Simulation summary

[hybrid DFT (HSE06)] monoclinic N5 Sc4 Y1 in C2/m, (100) face, 18.8 Å thick: electron affinity χ = 3.12 eV
[DFT (LDA)] hexagonal C1 Si5 in P-6m2, boron substituting for silicon (site 1 of 5), 3.33% B-doped: near-Fermi-level density of states (DOS, window half-width ≈ 0.4 eV) = 0.120 states/eV per atom
[hybrid DFT (HSE06)] orthorhombic Al1 Ga2 N3 in Cmc21: computed width of the largest electronic gap close to EF = 3.999 eV, computed gap between the highest occupied and lowest unoccupied levels = 3.999 eV; vs measured: Al1 Ga2 N3 (alloy, P63mc): band gap 4.09 eV (film, photoluminescence peak)
[SevenNet-l3i5 (machine-learned potential)] ferroelectric LiNbO3 in R3c, (11-20) surface, 5.1 Å film: surface formation energy = 0.78 J/m²
[DFT (r2SCAN)] tetragonal K1 Mg1 P1 in P4/nmm, neutral potassium monovacancy, 24 atoms per supercell: computed gap between the highest occupied and lowest unoccupied levels = 0.000 eV
[DFT (PBEsol)] hexagonal Ba1 H3 Li1 Pd1 in P63/mmc: bulk modulus B0 = 44 GPa
[r²SCAN+rVV10] YN in P63/mmc, O substituting for N, 1 in 24 (remark: doubtful): net μ_spin per cell = 0.000 μB, maximum site-projected spin moment = 0.000 μB
[hybrid DFT (HSE06)] SnS in Pnma, (010) surface, 6.0 Å film: computed energy band gap = 1.08 eV; vs measured: bulk SnS (orthorhombic, Pnma): band gap 1.07 eV (ceramic)
[DFT (PBE)] TaNb3AsP3 in Cm: shortest interatomic contact = 2.539 Å
[MACE-MPA-0 (machine-learned potential)] trigonal Al3 Ga3 P1 Sb5 in P3m1, zinc substituting for aluminum (site 2 of 3), 1 in every 9 substituted: substitution energy E_sub = 0.23 eV
[PBE0] monoclinic MgGeO3 (magnesium metagermanate) in C2/m, (001) face, 22.9 Å thick: electron affinity χ = 4.00 eV
[r²SCAN+rVV10] α-PbO2-type germanium dioxide: computed energy band gap = 2.58 eV; vs measured: GeO2 (rutile, P42/mnm): band gap 4.68 eV
[PBEsol+D3] trigonal Cd2 I1 P1 in P3m1 (remark: doubtful: it includes the strain energy of another functional's geometry): enthalpy of formation = -0.27 eV per atom
[PET-OMAD-S (machine-learned potential)] monoclinic Cd1 Hg3 Mg2 S6 in Cm: Hill shear modulus = 15.82 GPa, Young's modulus (Voigt–Reuss–Hill average) = 43.46 GPa, highest Γ-point phonon frequency of the simulation cell = 336.8 cm-1, E_mix (ref. CdHgS2 and MgHgS2, both R3m) = -0.073 meV atom⁻¹, Poisson's ratio νH in the Hill approximation = 0.374, longitudinal sound speed in the polycrystalline material = 3.796 km/s
[DFT (PBEsol)] orthorhombic Fe2 Ni1 Pt1 in Pmmm, (110) face, 4.2 Å thick: spin polarization near EF = -65.41 %, maximum site-projected spin moment = 2.882 μB
[DFT (PBE)] VTiTaC3 in I4mm (remark: doubtful: it includes the strain energy of another functional's geometry): enthalpy of formation = -0.70 eV per atom